Computed values

AlGd3C in Pm-3m, cubic, under biaxial strain of -1.2% in the (001) plane by HSEsol => density of electronic states g(E) within roughly 0.2 eV on either side of the Fermi level 0.329 states/eV per atom, spin polarization ratio near the Fermi energy -23.08 %, largest local magnetic moment (spin contribution) 7.027 Bohr magnetons, strain energy E_s 4.219 meV atom⁻¹, mean biaxial stress (tension positive) -2.412 GPa
PtVNb6 in Pm-3, cubic by r²SCAN => cell length a 5.168 Å, density ρ 9.665 g/cm3, ⟨d_NN⟩ 2.645 Å
Ag5Rb in P6/mmm, hexagonal by HSE06 => calculated band gap 0.00 eV
AlTe in R3m, rhombohedral, 8 GPa by r2SCAN+D3(BJ) (remark: doubtful: two programs disagree under rev-vdW-DF2) => κ_ph(300 K) perpendicular to the c axis 12.19 W/(m·K)
AgInTe2 in R3m by LDA => ΔH_f -0.16 eV/atom; vs experiment: AgInTe2 (I-42d): formation enthalpy = -115.1 kJ/mol (powder, 298 K, solid-state EMF at 420-489 K)
TiNbB4 in Pmma, 2 + 2 superlattice by PBEsol => cell volume per atom 8.8 Å³/atom
open-framework Si (Si24) in Cmcm, +1% biaxial strain in the (010) plane, other dimensions held by GFN1-xTB (tight binding) => lowest zone-centre optic mode frequency (negative when imaginary) 50.10 cm-1
MoP in P-6m2, +1.2% shear strain between [11-20] and [0001] by MS1 => density of electronic states g(E) within roughly 0.2 eV on either side of the Fermi level 0.370 states/eV per atom, Fermi-surface average of v_F 6.460 10⁵ m/s, strain energy E_s 1.161 meV atom⁻¹, shear stress τ 2.169 GPa
CuAu3In8 in Pm-3m by rMS-RPBEl => calculated band gap 0.00 eV
WCrSi4 in F222, orthorhombic by r²SCAN => density of electronic states g(E) within roughly 0.4 eV on either side of the Fermi level 0.267 states/eV per atom, highest Gamma-point phonon wavenumber of the calculated cell 476.6 cm-1
In2Al3AsBi4 in R3m, rhombohedral by r2SCAN+SOC => ΔH_f -0.04 eV/atom
Ta2NiIrPt2Zn2 in C222, -0.8% biaxial strain in the (001) plane by r²SCAN => density of electronic states g(E) within roughly 0.2 eV on either side of the Fermi level 0.586 states/eV per atom, strain energy E_s 2.329 meV atom⁻¹, mean biaxial stress (tension positive) -3.294 GPa